DFT results

In2TeSe (P4/mmm) / MACE-MPA-0 (machine-learned potential) / volume 26 Å³/atom
PdAuSn8 (C222, No. 21), (001) plane strained biaxially by -0.75% / MACE-MPA-0 (machine-learned potential) / volume 25 Å³/atom
AgCuPdSn (R3m) / GGA-PBEsol / volume 16 Å³/atom
PtNi7Si8 (Cm, No. 8), uniaxial strain ε = +1.5% along [010] / GGA-PBE / volume 13 Å³/atom
Pb2SnZrO6 (P4/mmm) / GGA-PBEsol / volume 14 Å³/atom
4H-SiC / GGA-PBEsol / volume 10 Å³/atom; vs experiment: SiC (R3m): volume 10.36 Å³/atom (diffraction)
AlP3N4 (Pmm2, No. 25) / LDA / volume 11 Å³/atom
CdHg6Se3Te4 (R3m) / LDA / volume 31 Å³/atom
Mg2Zn3CdO6 (Cm, No. 8), uniaxial strain ε = -3% along [010] / SevenNet-0+D3(BJ) (machine-learned potential) / volume 13 Å³/atom
BaSrTi2O6 (P4/mmm, No. 123), P4/mmm atomic arrangement with 33% mixed pairs / PET-OMat-S (machine-learned potential) / volume 13 Å³/atom
beta-Co / LDA (remark: doubtful) / volume 10 Å³/atom; vs experiment: volume 11.17 Å³/atom (diffraction)
Sr2MnVO6 (P4/mmm) / GGA-PBEsol / volume 11 Å³/atom